Ag₄SrZn (P6̄m2, No. 187)
functional: PBEsol
remark: without LO-TO splitting
highest zone-center phonon frequency: 196 cm-1

Pb₅Se₂Te₅Zn₂ (R3m, No. 160)
functional: MACE-MPA-0 (machine-learned potential)
remark: without LO-TO splitting
highest zone-center phonon frequency: 157 cm-1

CsH₄RbSr (Cmcm, No. 63)
functional: AM05
remark: without LO-TO splitting
highest zone-center phonon frequency: 1237 cm-1

CrMo₂N₄Ta (P3̄m1, No. 164)
functional: MACE-MPA-0 (machine-learned potential)
remark: without LO-TO splitting
highest zone-center phonon frequency: 575 cm-1

CoFeGa₂Hf₂Ir₂ (P4̄m2, No. 115)
functional: PBEsol
remark: without LO-TO splitting
highest zone-center phonon frequency: 221 cm-1

NiZr4N5 (I4/m)
functional: PET-OMat-S (machine-learned potential)
remark: without LO-TO splitting
highest zone-center phonon frequency: 525 cm-1

Cu₈Fe (I4/mmm, No. 139)
functional: EAM (force field)
remark: without LO-TO splitting
highest zone-center phonon frequency: 245 cm-1

CoFeNi₄ (C2/m, No. 12)
functional: EAM (force field)
remark: without LO-TO splitting
highest zone-center phonon frequency: 315 cm-1

Al₄Co₅Ti (P4/mmm, No. 123)
functional: SevenNet-l3i5 (machine-learned potential)
remark: without LO-TO splitting
highest zone-center phonon frequency: 348 cm-1

BGaV₄ (P4/mcc, No. 124)
functional: PET-OMAD-S (machine-learned potential)
remark: without LO-TO splitting
highest zone-center phonon frequency: 613 cm-1

PdAu3Sn6 (P3m1)
functional: SevenNet-0 (machine-learned potential)
remark: without LO-TO splitting
highest zone-center phonon frequency: 125 cm-1

MgZn5Se6 (R32)
functional: MACE-MPA-0 (machine-learned potential)
remark: without LO-TO splitting
highest zone-center phonon frequency: 266 cm-1

GaHfPd (P6̄2m, No. 189)
functional: PBEsol
remark: without LO-TO splitting
highest zone-center phonon frequency: 218 cm-1

AlMgNi₂ (P4/mmm, No. 123)
functional: MACE-MPA-0 (machine-learned potential)
remark: without LO-TO splitting
highest zone-center phonon frequency: 301 cm-1

PbFI, sheet, +1% uniaxial strain in its plane, at right angles to a shortest lattice vector
functional: SevenNet-0 (machine-learned potential)
remark: without LO-TO splitting
highest zone-center phonon frequency: 239 cm-1

Cd₆Co (R3̄, No. 148)
functional: r2SCAN
remark: doubtful: the cell isn't fully relaxed; without LO-TO splitting
highest zone-center phonon frequency: 148 cm-1

LiLuSSe (C2/m, No. 12)
functional: PET-OMat-S+D3(BJ) (machine-learned potential)
remark: without LO-TO splitting
highest zone-center phonon frequency: 410 cm-1

ZnFeIr2 (Fm-3m)
functional: SOGGA
remark: without LO-TO splitting
highest zone-center phonon frequency: 235 cm-1

NiS₄Y₅ (I4/m, No. 87)
functional: PBEsol
remark: without LO-TO splitting
highest zone-center phonon frequency: 287 cm-1

CO₂ (P4₂/mnm, No. 136), pressurized to 2 GPa
functional: HSE06+D3
remark: without LO-TO splitting
highest zone-center phonon frequency: 2436 cm-1
measured: CO2 (alpha-CO2 (cubic), Pa-3): highest zone-centre phonon = 2344 cm⁻¹ (film, 65 K, infrared transmission spectroscopy)

V3WTi2C6 (P-3m1)
functional: PBEsol
remark: without LO-TO splitting
highest zone-center phonon frequency: 726 cm-1

Ba2Pd2Ag (C2/c)
functional: MACE-MPA-0 (machine-learned potential)
remark: without LO-TO splitting
highest zone-center phonon frequency: 127 cm-1

Co₂NiRu₅ (R3̄m, No. 166)
functional: MACE-MPA-0 (machine-learned potential)
remark: without LO-TO splitting
highest zone-center phonon frequency: 327 cm-1

Sr2ErPt4Al3 (P-4m2)
functional: PET-OMat-S (machine-learned potential)
remark: without LO-TO splitting
highest zone-center phonon frequency: 299 cm-1

Mn4HgS4Te (Cm)
functional: MACE-MPA-0 (machine-learned potential)
remark: without LO-TO splitting
highest zone-center phonon frequency: 259 cm-1

Zr2WNb2C5 (R-3m)
functional: PET-OMAD-S (machine-learned potential)
remark: without LO-TO splitting
highest zone-center phonon frequency: 692 cm-1

Se₄SiZn₂ (Fd3̄m, No. 227)
functional: PBEsol
remark: without LO-TO splitting
highest zone-center phonon frequency: 345 cm-1

Al₂Cd₂Se₃Te₂ (P3̄m1, No. 164)
functional: rev-vdW-DF2
remark: without LO-TO splitting
highest zone-center phonon frequency: 438 cm-1

RbPbAs (P63mc)
functional: PBEsol
remark: without LO-TO splitting
highest zone-center phonon frequency: 181 cm-1

NpS (Pm3̄m, No. 221)
functional: HSE06
remark: doubtful; without LO-TO splitting
highest zone-center phonon frequency: 186 cm-1

alpha-F₂Kr (I4/mmm, No. 139)
functional: LDA
remark: without LO-TO splitting
highest zone-center phonon frequency: 520 cm-1

Co₂IrLu₃ (P3̄m1, No. 164)
functional: SevenNet-0 (machine-learned potential)
remark: without LO-TO splitting
highest zone-center phonon frequency: 145 cm-1